Simulation summary

[r²SCAN] CrB-type ScGa: crystal density = 4.78 g/cm3, signed distance to the hull of all other phases (positive above) = -35 meV per atom, cohesive energy (E_coh) = 4.12 eV/atom, density of states at the Fermi energy = 0.65 per eV per atom
[HSE06+D3] ordered BeTe0.5Se0.5 in #122: calculated lowest direct bandgap = 2.82 eV, calculated E_g (with SOC) = 2.60 eV, crystal density = 4.99 g/cm3, signed distance to the hull of all other phases (positive above) = 25 meV per atom
[r²SCAN] Hg3FeO6 in P-1: mean atomic volume = 14.9 Å^3/atom
[PBEsol] Ta2Nb4InSn in Pmmm: shear elastic modulus = 39 GPa, tensile modulus = 109 GPa
[r²SCAN] chalcopyrite zinc germanium diphosphide in #122: crystal density = 4.17 g/cm3, signed distance to the hull of all other phases (positive above) = -42 meV per atom, cohesive energy (E_coh) = 3.32 eV/atom; vs experimental value: density 4.152 g/cm³ (chalcopyrite, X-ray)
[r²SCAN] AgTaO3 in R-3c: calculated band gap E_g = 2.34 eV
[r²SCAN] Cu4Hg2Zn in R-3: bulk modulus B = 105 GPa
[r²SCAN] FeAl2N3 in I-4m2, (101) surface (remark: may be polar): surface energy σ = 2.52 J m-2
[r²SCAN] CuPdAl2O4 in #166: crystal density = 5.90 g/cm3, signed distance to the hull of all other phases (positive above) = 5 meV per atom, cohesive energy (E_coh) = 5.57 eV/atom, density of states at the Fermi energy = 0.06 per eV per atom
[r2SCAN+U] CrHfSbO6 in #30, (113)-oriented surface (remark: may be polar): surface energy σ = 1.56 J m-2
[r2SCAN+D4] TiSe7 in #11, (001)-oriented surface: surface energy σ = 0.17 J m-2
[DD-r2SCANH] lithium calcium orthophosphate in #173: excess of the smallest direct bandgap over the fundamental bandgap at the DD-r2SCANH level = 0.00 eV
[r²SCAN] ZnPdO2 in #131: degree of cancellation of the positive thermal expansivity contribution by negative-γ phonon modes at T = 300 K (r2SCAN meta-GGA) = 31 %
[r²SCAN] lutetium orthotantalate in #88: low-frequency dielectric constant = 21.4; vs experimental value: LuTaO4 (M'-type fergusonite, P2/a, P2/c): static permittivity 16.2 (ceramic, 300 K, infrared reflectivity fit)
[LDA] half-Heusler TiNiSb: shear elastic modulus = 68 GPa, tensile modulus = 177 GPa
[r²SCAN] CuPo in #164: ΔE_f = 0.05 eV/atom
[r²SCAN] AgCr(SeO3)2 in #148: maximum local moment m_max = 2.42 μ_B, net magnetization = 0.00 T, energetic preference for ferromagnetism over the lowest-lying alternative ordering = -3 meV per magnetic atom
[HSE06] Al(SeO4)F in #15: calculated band gap E_g = 5.89 eV
[r2SCAN+rVV10] CdZn3BiSb7 in P21: bulk modulus B = 44 GPa
[HSEsol] SrHg3Ti4O12 in #146: calculated band gap E_g = 3.30 eV
[strained cells' stresses (r2SCAN+rVV10)] chalcopyrite MgSnAs2 in #122, temperature: 600, bands: hse06, carriers: electrons, doping: 19: longitudinal modulus used as AMSET input = 88 GPa
[r2SCAN+U] MgMnAl2O6 in #146: mean atomic volume = 9.0 Å^3/atom
[r²SCAN] scheelite-type zirconium orthogermanate, temperature: 300: κ_L along the highest-κ direction at 300 K (r2SCAN, BTE) = 15.21 W/(m·K), average LTC at 300 K excluding isotope scattering, from r2SCAN Boltzmann transport calculations = 13.64 W/(m·K), fractional four-phonon contribution to the inverse lifetime of heat-carrying phonons at 300 K from Boltzmann transport theory at the r2SCAN level = 1.9 %, phonon mean free path at 50% cumulative lattice thermal conductivity at 300 K (BTE, r2SCAN) = 34.6 nm, phononic thermal conductivity κ_ph parallel to the crystallographic a axis at 300 K from the BTE at the r2SCAN level = 15.21 W/(m·K), lattice thermal conductivity along the b axis at 300 K (BTE, r2SCAN) = 15.21 W/(m·K)
[Boltzmann equation in the hybrid HSE06] α-Ga4GeO8 in C2/m, temperature: 300: orientation-averaged phonon thermal conductivity at 300 K calculated with the HSE06 hybrid functional = 14.9 W/(m·K), lowest principal lattice thermal conductivity (LTC) at 300 K from an HSE06 phonon BTE calculation = 9.20 W/(m·K), anisotropy factor κ_lat(max)/κ_lat(min) at T = 300 K from the BTE with the HSE06 hybrid functional = 2.41, mean relative phonon linewidth at 300 K (BTE, HSE06) = 1.46 %, relative weight of the Wigner coherence term in κ_lat at 300 K (BTE with the HSE06 hybrid functional) = 2.59 %